Simulation summary

## Mg-Mn-Ru-Ga compound MgMnRuGa in F$\bar{4}$3m
DFT-r2SCAN results
mean atomic volume: 14 Å³ per atom

## CaF2-type PtGa$_2$
DFT-r2SCAN results
mean atomic volume: 17 Å³ per atom
observed: volume 17.21 Å³/atom (diffraction)

## BaLaBi2S6 in P21/c
r²SCAN+rVV10 results
mean atomic volume: 26 Å³ per atom

## potassium lithium telluride K$_2$LiTe$_2$ in C2/m
r²SCAN+rVV10 results
mean atomic volume: 34 Å³ per atom

## Ti-Cu-Al compound TiCuAl in Amm2
DFT-r2SCAN results
mean atomic volume: 14 Å³ per atom

## zirconium nickel antimonide Zr$_5$NiSb$_9$ in P4/n
DFT-r2SCAN results
mean atomic volume: 23 Å³ per atom

## SrLa2Ag6 in P6/mmm
DFT-r2SCAN results
mean atomic volume: 25 Å³ per atom

## rubidium strontium platinum oxide Rb$_3$Sr$_2$PtO$_6$ in C2/m
DFT-r2SCAN results
mean atomic volume: 17 Å³ per atom

## Ba-Pd-Pt compound Ba$_4$Pd$_3$Pt in Pmm2
DFT-r2SCAN results
mean atomic volume: 30 Å³ per atom

## TlSnAsF$_6$ in P3
r²SCAN+rVV10 results
mean atomic volume: 17 Å³ per atom

## C10H4N2S4 in P21/c
r²SCAN+rVV10 results
mean atomic volume: 13 Å³ per atom
observed: volume 14.19 Å³/atom (223 K, diffraction)

## cesium thallium tungsten sulfide CsTlWS$_4$ in P2$_1$/m
r²SCAN+rVV10 results
mean atomic volume: 30 Å³ per atom